ScNiB4 (Pbam): calculated and measured properties

Volume. Calculations give 8.72 Å³/atom with DFT-r2SCAN and 8.79 Å³/atom with DFT-PBE. Measurements give 8.84 Å³/atom (diffraction).